Computed values

DFT-HSE06 predicts that Cu16Zn7FeSn8Se24S8 (P1) has a calculated band-gap energy of 0.89 eV. DFT-r2SCAN gives Ba3PtZn2 intermetallic (Pnma) an E_f of -0.43 eV atom⁻¹. r2SCANh predicts that cubic In2O3 has a calculated smallest valence-to-conduction band separation at the same k-point of 2.49 eV, a calculated band gap with SOC of 2.49 eV, a ρ of 7.11 g cm⁻³ and an energy above the convex hull of competing phases of -537 meV per atom. In experiments on it, the band gap is 2.95 eV (ceramic, diffuse reflectance), the band gap is 2.6 eV and the density is 7.18 g/cm³ (cubic, 298 K). DFT-r2SCAN predicts that the scandium nickel boride ScNiB2 (Pnma) has a surface energy of the most stable facet and termination of 2.02 J/m^2 and a Φ (lowest-energy face, lowest-energy termination) of 3.96 eV. RPBE predicts that the (100) surface of Gd3GaO (Pm-3m) has an E_ad of H using RPBE of -0.94 eV. r2SCAN+rVV10 predicts that TaMn3 intermetallic (P3m1) has a ρ of 10.42 g cm⁻³, an energy above the convex hull of competing phases of 17 meV per atom, a cohesive energy of 4.74 eV atom⁻¹ and a DOS at E_F of 0.63 per eV per atom. DFT-r2SCAN predicts that the ruthenium niobium oxide RuNbO4 (C2/m) has a ρ of 6.40 g cm⁻³, an energy above the convex hull of competing phases of 87 meV per atom, a cohesive energy of 6.06 eV atom⁻¹ and a DOS at E_F of 0.17 per eV per atom. DFT-r2SCAN gives MgIr3 (Imm2) an E_f of -0.28 eV atom⁻¹. DFT-r2SCAN gives the (010) surface plane of C49 HfGe2 (remark: on (010), O next to Hf, H to Ge and Hf) an energy barrier for dissociating gaseous H2O on the surface (r²SCAN) of 0.45 eV, a dissociation barrier of adsorbed H2O (r2SCAN) of 0.97 eV and a r2SCAN transition-state energy for H2O dissociation of 0.448 eV. r2SCAN+rVV10 predicts that the Al_i defect in ordered Mg0.25Cd0.75Te (Amm2) (remark: may include the filling of a band) has an insertion voltage V_ins (one Al atom added) of -1.01 V. r2SCAN+rVV10 predicts that zinc blende HgSe (F-43m) (face: (2 1 0)) has a weighted surface energy γ̄ (Wulff shape) of 0.28 J/m^2, a fraction of the Wulff shape covered by the predominant {hkl} family of 54 %, a flatness of the Wulff polyhedron of 1, an equilibrium crystal shape (ECS) elongation of 1, a sphericity (Wulff construction) of 0.938 and an energy of formation of a 5 nm nanocrystal of -0.164 eV atom⁻¹. DFT-r2SCAN predicts that Mg3Zn3Ga8 (Immm) has an E_f of -0.06 eV atom⁻¹. DFT-r2SCAN gives URu2Pt intermetallic (P4/mmm) a ρ of 16.41 g cm⁻³, an energy above the convex hull of competing phases of -33 meV per atom, a cohesive energy of 6.49 eV atom⁻¹ and a DOS at E_F of 0.65 per eV per atom. DFT-r2SCAN predicts that La2MgRu2 intermetallic (C2/c) has a mean atomic volume of 23.3 Å^3/atom. r2SCAN+rVV10 gives ilmenite-type ZnGeO3 (R-3) a mean atomic volume of 9.8 Å^3/atom. DFT-r2SCAN gives the (110) surface plane of inverse Heusler Fe2CoGa a r2SCAN-calculated oxygen adsorption energy ΔE_O of -0.761 eV. DFT-r2SCAN predicts that the (10-11) surface plane of Sr2Mg7 intermetallic (R-3m) has a work function Φ of 2.93 eV. r2SCAN+rVV10 gives MgSnBi2 intermetallic (I-42d) an E_f of -0.03 eV atom⁻¹. r2SCAN+rVV10 gives SrAlSiN3 (Pmn21) an E_f of -1.50 eV atom⁻¹. r2SCAN+rVV10 gives the (100) surface plane of Pb2GeO4 (P42/mbc) an E_surf of 0.54 J/m^2. DFT-r2SCAN gives the (112) surface plane of lanthanum magnesium germanide LaMg6Ge2 (P4/mmm) a r2SCAN E_ads(H2, molecular) of -0.16 eV. DFT-HSE06 gives Cd6PdO8 (Fm-3m) a calculated smallest valence-to-conduction band separation at the same k-point of 1.56 eV. DFT-r2SCAN gives Li3Mn(IO3)6 (P-1) a largest site-resolved magnetic moment of 3.27 μ_B, a magnetization of 0.00 T and an energy of the lowest non-ferromagnetic order relative to the ferromagnetic state of -2 meV per magnetic atom. DFT-r2SCAN predicts that interstitial H in Zr2Ti2GaC3 (P63/mmc) has a binding energy E_b of one inserted H atom of 0.19 eV, a volume change on inserting one H atom of 0.0 Å^3 and a net spin moment change of the simulation cell after inserting one hydrogen atom of 0.00 μ_B.